Calculated properties

formula	space group	system	experimental value	method	remark	calculated E_gap [eV]
Zn2MoO7Se	P2_1, #4	on the r2SCAN structure	-	CAM-B3LYP	-	8.4
brannerite-type MgV2O6	C2/m	-	-	HSE06+D3	-	4.3
kamiokite (Mo3Fe2O8)	-	on the r2SCAN+U structure	band gap 1.0 eV (polar hexagonal A2Mo3O8 (kamiokite type), single crystal, optical transmittance)	HISS	-	3.0
CdI2-type manganese diiodide	-	-	MnI2 (P-3m1): band gap 4.4 eV (film, 1 layer, scanning tunnelling microscopy and spectroscopy)	r²SCAN+rVV10	-	2.5
orthorhombic YFO	Pnma, #62	on the r2SCAN+U structure	band gap 2.6 eV (n-type electrode)	G₀W₀@r²SCAN+U with spin-orbit coupling	-	3.8
Na2Zn3(SeO3)4	C2/c	on the r2SCAN structure	-	CAM-B3LYP	-	8.3
monoclinic tungstic oxide	P2_1/c, #14	-	band gap 2.8 eV (n-type)	MS2	-	1.7
GdN	Fm-3m	on the r2SCAN structure	GdN (Fm-3m): band gap 0.95 eV (film, 95 nm, optical absorption)	HISS	-	0.4
Magnéli phase tetravanadium heptoxide	-	-	band gap 0.15 eV	HSEsol	-	1.9
CdTm2S4 thiospinel	-	on the r2SCAN structure	band gap 2.4 eV (spinel)	r²SCAN0	4f levels left out	3.1
ScGdS3	Pnma, #62	-	band gap 2.1 eV (optical band gap)	r²SCANh	-	2.8
PbVO3Cl	Pnma	on the r2SCAN+rVV10 structure	band gap 2.25 eV (powder, diffuse reflectance)	DD-RSH-CAM with spin-orbit coupling	-	3.9